[AM05] MnFe2Ni3 [P2/m], -2.25% biaxial strain in the (001) plane: density of states within about 0.2 eV of the Fermi energy = 1.034 states/eV per atom, spin polarization near the Fermi level = 26.85 %, highest spin magnetic moment among all atomic sites = 2.332 μ_B
[r²SCAN] TiVO₄ [I4̄m2, No. 119]: density of states within about 0.2 eV of the Fermi energy = 0.546 states/eV per atom, spin polarization near the Fermi level = 99.99 %, highest spin magnetic moment among all atomic sites = 0.857 μ_B
[LDA] RuNi [P4/mmm, No. 123], applied [001]–[100] shear of +3%: density of states within about 0.2 eV of the Fermi energy = 1.356 states/eV per atom, average Fermi velocity = 3.755 10⁵ m/s, total energy per atom referenced to zero strain = 6.772 meV per atom, tangential stress = 6.208 GPa
[LDA] Cu₅AuSn₂ [Amm2, No. 38], under biaxial strain of +0.5% in the (010) plane: density of states within about 0.2 eV of the Fermi energy = 0.247 states/eV per atom
[AM05] Mn₃PtNi₂Sb₃ [P3m1, No. 156], (0001) plane strained biaxially by -3%, remaining dimensions unchanged: density of states within about 0.2 eV of the Fermi energy = 0.232 states/eV per atom, spin polarization near the Fermi level = 87.09 %, highest spin magnetic moment among all atomic sites = 3.531 μ_B
[WC] Ni3Pd [Pmm2]: density of states within about 0.2 eV of the Fermi energy = 1.905 states/eV per atom, average Fermi velocity = 1.802 10⁵ m/s, spin polarization near the Fermi level = -81.46 %, highest spin magnetic moment among all atomic sites = 0.737 μ_B
[r²SCAN] Pt₆PbSi₂ [P6̄, No. 174], same cell size and shape as Pt₆GeSi₂: density of states within about 0.2 eV of the Fermi energy = 0.167 states/eV per atom
[SCAN] Co2Pd [P-3m1]: density of states within about 0.2 eV of the Fermi energy = 0.729 states/eV per atom, average Fermi velocity = 4.216 10⁵ m/s, spin polarization near the Fermi level = -62.17 %, highest spin magnetic moment among all atomic sites = 1.920 μ_B
[GGA-PBE] La₂PbHfO₆ [P4/mmm, No. 123] (remark: doubtful): density of states within about 0.2 eV of the Fermi energy = 0.677 states/eV per atom
[GGA-PBE] GaIn2N2As [P3m1]: density of states within about 0.2 eV of the Fermi energy = 0.100 states/eV per atom
[LDA] CdI2-type PtSe₂, applied [11̄00]–[0001] shear of +1.5%: density of states within about 0.2 eV of the Fermi energy = 0.261 states/eV per atom
[GGA-PBEsol] Au₃Ga₃Sb₂ [Pmm2, No. 25]: density of states within about 0.2 eV of the Fermi energy = 0.394 states/eV per atom
[vdW-DF-C09] Ru2Cl3Br3 [Amm2], +3% uniaxial strain along [100], other dimensions held: density of states within about 0.2 eV of the Fermi energy = 0.762 states/eV per atom, total energy per atom referenced to zero strain = 7.131 meV per atom, uniaxial stress (+ tensile, − compressive) = 2.899 GPa
[GGA-PBEsol] Hf2TaSe6 [P-3m1]: density of states within about 0.2 eV of the Fermi energy = 0.294 states/eV per atom
[GGA-PBE] FeO [Fm-3m], +1.5% uniaxial strain along [111]: density of states within about 0.2 eV of the Fermi energy = 0.655 states/eV per atom, average Fermi velocity = 2.970 10⁵ m/s, spin polarization near the Fermi level = -99.38 %, highest spin magnetic moment among all atomic sites = 3.736 μ_B, total energy per atom referenced to zero strain = 0.705 meV per atom, uniaxial stress (+ tensile, − compressive) = 1.389 GPa; vs experimental value: FeO (Fm-3m): ordered moment 4.03 μB (for Fe, for the composition Fe₀.₉₉O, at 8 K, by neutron diffraction, on a powder)
[SCAN] Mg2Cu3O5 [I-4m2]: density of states within about 0.2 eV of the Fermi energy = 0.443 states/eV per atom, spin polarization near the Fermi level = -83.50 %, highest spin magnetic moment among all atomic sites = 0.647 μ_B